Calculated properties

Q: What does Boltzmann equation in PBEsol give for SnTi5Sb2 in No. 140 (temperature: 300) (remark: without scattering by electrons; metallic, and in good metals electrons carry most of the heat; the lattice part leaves out scattering by electrons, so may be too high)?
A: The isotropic average of κ_ph at T = 300 K from the Peierls-Boltzmann equation at the PBEsol level is 3.39 W/(m·K), the PBEsol Boltzmann-transport lattice thermal conductivity κ_l along the lowest-κ direction at 300 K is 3.16 W/(m·K) and the κ_L,max/κ_L,min at 300 K from the PBEsol phonon BTE is 1.11.

Task: estimate the r2SCAN meta-GGA result for PtSr2O3 in No. 71.
Answer: elastic shear modulus 64 GPa and elastic modulus 162 GPa

Task: estimate the r2SCAN meta-GGA result for SnHgK2Se4 in No. 121.
Answer: bulk modulus B 23 GPa

Task: estimate the r2SCAN meta-GGA result for Al11Mn4 in No. 2.
Answer: formation enthalpy -0.2 eV/atom
In experiments on Al11Mn4 (P-1), the formation enthalpy is -318.1 kJ/mol.

Q: What does r2SCAN meta-GGA give for GaCo5Mn4 in No. 166?
A: The elastic shear modulus is 98 GPa and the elastic modulus is 248 GPa.

Task: estimate the r2SCAN meta-GGA result for CdBeGe2P4 in No. 82.
Answer: total magnetic moment per atom 0.0 μB per atom

Task: estimate the r2SCAN meta-GGA result for the (110) surface of Mn24Al5 in I-43m.
Answer: work function 4.2 eV

Q: What does rev-vdW-DF2 give for Ge3Te4 in R-3m?
A: The formation enthalpy is -0.1 eV/atom.

Task: estimate the HSE06 hybrid DFT result for ordered MgSe0.5S0.5 in No. 115.
Answer: computed minimum direct band gap 3.86 eV

Q: What does r2SCAN meta-GGA give for GaMnNi2 in No. 139?
A: The elastic shear modulus is 70 GPa and the elastic modulus is 183 GPa.

Q: What does r2SCAN meta-GGA give for Ca2Ru3B5 in C2?
A: The volume per atom is 14 Å³ per atom.

Q: What does r2SCAN meta-GGA give for Pt7Mg in No. 225?
A: The ρ_calc is 18.95 g/cm³, the energy relative to the most stable decomposition products is -18 meV/atom, the cohesive energy (E_coh) is 5.51 eV/atom and the total density of states (TDOS) at E_F is 1.14 per eV per atom.

Task: estimate the r2SCAN meta-GGA result for GaCo2Fe8 in No. 12.
Answer: elastic shear modulus 88 GPa and elastic modulus 225 GPa

Task: estimate the r2SCAN meta-GGA result for a CoSr4SbO8(110) slab in No. 65.
Answer: surface formation energy 0.9 J m-2

Q: What does r2SCAN meta-GGA give for MnCaSrO4 in No. 107?
A: The largest site-resolved magnetic moment is 2.40 μ_B, the saturation magnetisation μ_0M_s is 0.00 T and the lowest energy among non-FM spin configurations, referenced to FM is -75 meV per magnetic atom.

Q: What does r2SCAN meta-GGA give for RuSrO4 in No. 88?
A: The formation enthalpy is -1.8 eV/atom.

Q: What does r2SCAN+rVV10 give for MgSiAsP in Cc?
A: The bulk modulus B is 73 GPa.

Q: What does r2SCAN meta-GGA give for Bi2WO6 in C2/m?
A: The computed bandgap energy is 2.4 eV.

Task: estimate the r2SCAN+U result for Y5V2O12 in P-1.
Answer: total magnetic moment per atom 0.0 μB per atom

Q: What does PBEsol+DMFT at 600 K give for SnVO4 in Cmmm?
A: The spectral weight on magnetic ions normalised to the total at the poorer edge of the DMFT energy gap, assigned 0 if there is no gap or a broad band sets it is 85 %.

Task: estimate the r2SCAN meta-GGA result for ScSe5 in No. 14.
Answer: total magnetic moment per atom 0.0 μB per atom

Task: estimate the r2SCAN meta-GGA result for full-Heusler GaFeCo2.
Answer: ρ_calc 8.86 g/cm³, energy relative to the most stable decomposition products -14 meV/atom, cohesive energy (E_coh) 4.49 eV/atom and total density of states (TDOS) at E_F 0.34 per eV per atom

Task: estimate the diffusion Monte Carlo on cohesion (with LDA's fixed nodes, against r2SCAN+rVV10) result for antifluorite Li2S in Fm-3m.
Answer: diffusion Monte Carlo correction to the cohesive energy -0.04 eV/atom

Q: What does r2SCAN meta-GGA give for NbRuSr2O6 in No. 87?
A: The volume per atom is 13 Å³ per atom.

Task: estimate the r2SCAN meta-GGA result for Ag2LiCl3 in No. 164.
Answer: bulk modulus B 42 GPa

Q: What does diffusion Monte Carlo on cohesion (with LDA's fixed nodes) give for CaMg3(CO3)4 in R32?
A: The cohesive energy E_coh from diffusion quantum Monte Carlo is 5.76 eV/atom.

Task: estimate the HSE06 hybrid DFT result for Mo2MgLa4O12 in No. 2.
Answer: formation enthalpy -2.9 eV/atom

Task: estimate the DFT (PBEsol) result for the (100) surface of Ti4As3 in I-43d.
Answer: work function 4.2 eV

Task: estimate the r2SCAN+U result for MoCrLaCaO6 in No. 7.
Answer: ρ_calc 5.87 g/cm³ and energy relative to the most stable decomposition products 19 meV/atom

Q: What does r2SCAN meta-GGA give for Bi2AuNa2 in No. 12?
A: The computed bandgap energy is 0.0 eV.

Task: estimate the r2SCAN+rVV10 result for the (100) surface of alacranite (As8S9) in P2/c.
Answer: surface formation energy 0.2 J m-2

Task: estimate the r2SCAN meta-GGA result for a SnCdP2 chalcopyrite(110) slab.
Answer: surface formation energy 0.7 J m-2